B4 ZnO, under biaxial strain of +3.6% in the (0001) plane, other dimensions fixed | DFT-PBEsol | mean biaxial stress (tension positive) 10.29 GPa
hexagonal close-packed Mg, pressurized to 1 GPa | MEAM (force field) | average volume per atom 22.6 A^3/atom [lab value: Mg (P63/mmc) at ambient pressure: volume = 23.24 Å³/atom (diffraction)]
WVN2 in P-6m2, No. 187 | DFT-r2SCAN | direction-averaged ρλ 7.883 10⁻¹⁶ Ω m² | basal-plane resistivity scaling figure of merit (ρ0λ) 8.346 10⁻¹⁶ Ω m² | ρ0λ along c 7.097 10⁻¹⁶ Ω m² | ν_VRH 0.234 | polycrystalline longitudinal elastic wave velocity vl 7.701 km/s | speed of sound (shear waves, polycrystal) 4.541 km/s
Cu2O in Pn-3m, +1% biaxial strain in the (001) plane, other dimensions held | PET-OMAD-S (machine-learned potential) | E(ε) − E(0) 1.897 meV/atom | mean biaxial stress (tension positive) 2.364 GPa
brucite MgH2O2 | r2SCAN+D3(BJ) | electron effective mass m* 0.45 m₀
B2NP in P3m1, No. 156 | DFT-PBEsol | single-crystal elastic constant C44 167.9 GPa | ν_VRH 0.164 | HV (empirical estimate) 29.18 GPa | polycrystalline longitudinal elastic wave velocity vl 12.29 km/s | speed of sound (shear waves, polycrystal) 7.793 km/s | Debye temperature from elastic constants 1241 K
Sc2CuAu in P4/mmm, No. 123 | DFT-r2SCAN (remark: doubtful: the cell and its end members may not have kept one structure) | ΔH_mix relative to ScAu (Pm-3m) and ScCu (Pm-3m) -2.521 meV/atom
B2 YAu | DFT-PBEsol | heat of formation -0.87 eV/atom
Ba2PdO3 in Immm, No. 71 | DFT (LDA) | electronic density of states near the Fermi level (within about 0.2 eV) 0.151 states/eV per atom
zinc blende BP, uniaxial [111] strain of -2.4% | PBEsol on HSE06 bands + spin-orbit coupling | directionally averaged electron mobility at 300 K 733.4 cm²/Vs | electron mobility along the stress direction at 300 K 497.8 cm²/Vs | mean electron mobility transverse to the applied stress at 300 K 851.2 cm²/Vs | directionally averaged hole mobility at 300 K 3628 cm²/Vs | hole mobility along the stress direction at 300 K 7242 cm²/Vs | average hole mobility perpendicular to the stress at 300 K 1821 cm²/Vs [lab value: unstrained BP (sphalerite, low-temperature, F-43m): hole mobility = 70 cm²/(V s) (298 K); unstrained BP (zincblende, F-43m): electron mobility = 40 cm²/(V s) (300 K, approximate)]
WVC2 in P-6m2, No. 187 | DFT-PBE | heat of formation -0.16 eV/atom
delafossite AgInO2 in R-3m, No. 166, pressurized to 8 GPa | PBEsol on HSE06 bands + spin-orbit coupling | directionally averaged electron mobility at 300 K 312.8 cm²/Vs | electron mobility perpendicular to the c axis at 300 K 266.3 cm²/Vs | electron mobility μe in the c direction at 300 K 405.9 cm²/Vs | directionally averaged hole mobility at 300 K 28.01 cm²/Vs | hole mobility within the (001) plane at 300 K 29.90 cm²/Vs | μh along c at 300 K 24.23 cm²/Vs [lab value: AgInO2 (delafossite, R-3m): electron mobility = 1.4 cm²/(V s) (film, 3.3e+20 carriers per cm³, 298 K, Hall mobility, Sn-doped, degenerate n-type)]
2H-Si | GW (G0W0 from PBE) | calculated electronic band gap 0.95 eV [lab value: band gap = 1.2 eV (4-layer polytype, optical transmission)]
PtS in P42/mmc, -2% biaxial strain in the (001) plane | AM05 | E(ε) − E(0) 7.241 meV/atom | mean biaxial stress (tension positive) -3.147 GPa
rutile MgF2 | DFT-PBEsol | reciprocal of the direction-averaged inverse hole effective mass 2.949 m₀
KTaO3 in Pm-3m, No. 221, pressurized to 4 GPa | PET-OMAD-S (machine-learned potential) | polycrystalline longitudinal elastic wave velocity vl 7.250 km/s | speed of sound (shear waves, polycrystal) 4.180 km/s | Debye temperature from elastic constants 596.8 K [lab value: KTaO3 (cubic perovskite, Pm-3m) at ambient pressure: Debye temperature = 594 K (from elastic constants)]
Ba3SrTe4 in Pm-3m, No. 221 | DFT-PBEsol | compression modulus 33 GPa
GaBPSb in P3m1 | PET-OMAD-S (machine-learned potential) | average volume per atom 18.9 A^3/atom
AlB2-type NbB2, (11-20)-plane biaxial strain: -1% | DFT-PBE | electronic density of states near the Fermi level (within about 0.2 eV) 0.345 states/eV per atom | mean Fermi velocity ⟨vF⟩ 7.989 10⁵ m/s | ħω_p (directional average) 8.329 eV | direction-averaged ρλ 6.255 10⁻¹⁶ Ω m² | E(ε) − E(0) 3.899 meV/atom | mean biaxial stress (tension positive) -6.473 GPa
AlBN2 in R3m, +1% uniaxial strain along [0001] | DFT (LDA) | average volume per atom 8.1 A^3/atom
Cs4IBr3 in Im-3m | DFT-PBE | electron effective mass m* 0.31 m₀
Hf2TiSi3 in P-3m1 | DFT (LDA) | calculated electronic band gap 0.00 eV
Mn2B in I4/mcm | PET-OMAD-S (machine-learned potential) | single-crystal elastic constant C44 196.3 GPa | ν_VRH 0.268 | polycrystalline longitudinal elastic wave velocity vl 8.200 km/s | speed of sound (shear waves, polycrystal) 4.620 km/s | Debye temperature from elastic constants 749.9 K [lab value: Mn2B (phase not stated): Debye temperature = 320 K (calorimetric, low-temperature specific heat)]
AgCuAl2 in P2/m, No. 10 | EAM (force field) (remark: doubtful: it relaxed to a cell whose proportions differ from the given one's by over 8%) | average volume per atom 15.6 A^3/atom
RuIr in P-3m1, No. 164 | DFT-PBEsol | average volume per atom 13.7 A^3/atom
B1 SiC | DFT (LDA) | electronic density of states near the Fermi level (within about 0.2 eV) 0.137 states/eV per atom
hexagonal Li3P | WC | calculated electronic band gap 0.62 eV
TiSnC2 in P-4m2, No. 115 | DFT-PBEsol (remark: doubtful) | lattice thermal conductivity in the c direction at 300 K 38.04 W/(m·K)
Ti2AgAl in P3m1, No. 156 | DFT-PBEsol | basal-plane resistivity scaling figure of merit (ρ0λ) 16.61 10⁻¹⁶ Ω m² | ρ0λ along c 100.8 10⁻¹⁶ Ω m² | ν_VRH 0.288 | polycrystalline longitudinal elastic wave velocity vl 5.764 km/s | speed of sound (shear waves, polycrystal) 3.146 km/s | Debye temperature from elastic constants 411.1 K
cubic Rb2Te | PBEsol0 | calculated electronic band gap 3.22 eV [lab value: Rb2Te (phase not stated): band gap = 3.3 eV]
CsCl-type ScAg, pressurized to 5 GPa | DFT-PBEsol | λ 0.388 | average distance an electron travels between collisions at 300 K 4.986 nm
TiTaRu2 in P4/mmm | DFT-PBEsol | electronic density of states near the Fermi level (within about 0.2 eV) 0.779 states/eV per atom | mean Fermi velocity ⟨vF⟩ 3.237 10⁵ m/s | isotropic shear modulus μ (Hill approximation) 82.94 GPa | polycrystalline Young's modulus (Hill) 224.1 GPa | single-crystal elastic constant C11 370.0 GPa | single-crystal elastic constant C12 154.6 GPa